Formula; Symmetry; Case; observed; Functional; Remark; Result
ilmenite-type MgO3Si; -; -; -; r²SCAN+rVV10; doubtful: it includes the strain energy of another functional's geometry; energy per atom referenced to the Cmcm structure -129.2 meV/atom
TlIO3; R3m; -; -; DFT-PBEsol; -; volume per atom 17.5 Å3/atom
delta-Al3Pd2; P-3m1, trigonal; +2% (11-20) biaxial strain, out-of-plane dimension fixed; -; hybrid DFT (HSE06); -; calculated band-gap energy 0.00 eV
Rh-In compound Rh2In3; P-3m1, trigonal; under 8 GPa pressure; -; DFT-PBEsol; without LO-TO splitting; ω_max(Γ) 226 cm^-1
WMoS3Se; P3m1; +3.6% uniaxial strain along [0001]; -; PBEsol+DMFT; -; calculated band-gap energy 0.78 eV
Hg4Se3Te; Cm, monoclinic; -; -; DFT-PBEsol; without LO-TO splitting; ω_max(Γ) 168 cm^-1
thallium indium fluoride (TlInF2); Imma, orthorhombic; -; -; vdW-DF-cx; -; volume per atom 20.7 Å3/atom
Al4AsNP2; R3m, rhombohedral; with the lattice vectors of Ga4NP2As; -; GFN1-xTB (tight binding); -; min. optical phonon freq. at Γ (imag. as negative) 55.00 cm^-1
GeSSb4Te6; P-3m1, trigonal; -; -; DFT (LDA); doubtful: it includes the strain energy of another functional's geometry; formation energy -0.14 eV atom⁻¹
yttrium copper telluride (YCuTe2); P3m1, trigonal; -; -; hybrid DFT (HSE06); -; min. optical phonon freq. at Γ (imag. as negative) 67.23 cm^-1
lutetium indium tungsten oxide (LuInW2O8); P-3m1, trigonal; -; -; DFT-PBEsol; -; bulk modulus B 36 GPa
Ta-W-Mo compound TaW3Mo4; Pmmm, orthorhombic; with the lattice vectors of TaNb3Mo4; -; HSE12s; -; electronic DOS in a window of about ±0.2 eV centered on the Fermi energy 0.431 states/eV per atom
L12 Cu3Pd; Pm-3m, cubic; under 4.5 GPa pressure; Cu3Pd (Pm-3m) at ambient pressure: volume 12.56 Å³/atom (diffraction); DFT (r2SCAN); -; volume per atom 12.1 Å3/atom
yttrium titanium oxide (YTiO); P4/nmm, tetragonal; -; -; DFT-PBEsol; -; volume per atom 15.0 Å3/atom
LaRuGa5; P4/mmm; -; -; DFT-PBEsol; -; volume per atom 19.0 Å3/atom
cesium lead bromide (Cs2PbBr4); C2/m, monoclinic; +2% (010) biaxial strain, out-of-plane dimension fixed; -; DFT (r2SCAN); -; static relative permittivity 14.4
BeCdSSe; P3m1; -; -; MACE-MPA-0 (machine-learned potential); -; formation energy -0.58 eV atom⁻¹
molybdenum aluminum carbide (MoAlC); P4/nmm, tetragonal; -; -; RPA@r²SCAN; -; formation energy 0.12 eV atom⁻¹
Mn-Pt-Ag compound MnPtAg; I4mm, tetragonal; -; -; hybrid DFT (HSE06); -; net magnetization 1.54 μB/atom
BLaRu2Si2; P4/mmm, tetragonal; -; -; DFT-PBEsol; -; bulk modulus B 179 GPa
indium aluminum phosphide (In4AlP5); Imm2, orthorhombic; -; -; BEEF-vdW; -; conduction-band effective mass 0.08 m_0
Ta-Mo-Rh compound TaMo5Rh2; P-4m2, tetragonal; -; -; MACE-MPA-0 (machine-learned potential); -; volume per atom 15.7 Å3/atom
magnesium scandium aluminum oxide (Mg2Sc3AlO8); R-3m, rhombohedral; -; -; RPA@r²SCAN; -; formation energy -3.50 eV atom⁻¹
Pt3S4Se2SnTe2; Cm, monoclinic; -; -; rVV10; -; "electronic DOS in a window of about ±0.4 eV centered on the Fermi energy 0.233 states/eV per atom; G_VRH 25.78 GPa; Young's modulus E in the Hill approximation 65.29 GPa; max. Γ phonon freq. (computed cell) 284.3 cm^-1; mixing energy relative to Pt2S2SeTe and Sn2S2SeTe in the Pm structure -14.45 meV/atom; Poisson's ratio (Hill) 0.266"
Zr-Ti-Zn compound Zr2TiZn; P4/mmm, tetragonal; -; -; hybrid DFT (HSE06); -; volume per atom 19.7 Å3/atom
D03 Fe3Si; -; under uniaxial strain of -2.4% in the [001] direction; unstrained Fe3Si (D0_3, Fm-3m): saturation moment per atom 1.27 μB (6.5 K, bulk, prepared at 800 C); LDA+SOC; -; net magnetization 1.19 μB/atom
As4Se3Te3; Cm, monoclinic; -; -; PET-OMAD-S+D3(BJ) (machine-learned potential); -; volume per atom 23.4 Å3/atom
titanium gallium nitride (TiGaN2); P4/mmm, tetragonal; -; -; PET-OMAD-S (machine-learned potential); -; "G_VRH 157.3 GPa; Young's modulus E in the Hill approximation 393.5 GPa; max. Γ phonon freq. (computed cell) 627.1 cm^-1; Poisson's ratio (Hill) 0.251; polycrystalline longitudinal sound velocity 8.602 km s⁻¹; isotropic aggregate VS 4.962 km s⁻¹"
Al7As2Sb5; R3m, rhombohedral; -; -; PET-OMAD-S (machine-learned potential); -; formation energy -0.18 eV atom⁻¹
niobium ruthenium boride (Nb2Ru6B); Fm-3m, cubic; -; -; DFT-PBEsol; -; volume per atom 13.5 Å3/atom
Zr-Pt compound ZrPt5; Cmmm, orthorhombic; -; -; DFT-PBEsol; -; bulk modulus B 255 GPa
Cd6BeS7; R3m; -; -; PET-MAD-S 1.6 (machine-learned potential); -; "elastic constant C44 14.56 GPa; Poisson's ratio (Hill) 0.403; polycrystalline longitudinal sound velocity 4.170 km s⁻¹; isotropic aggregate VS 1.681 km s⁻¹; Debye temperature from elastic constants 197.2 K"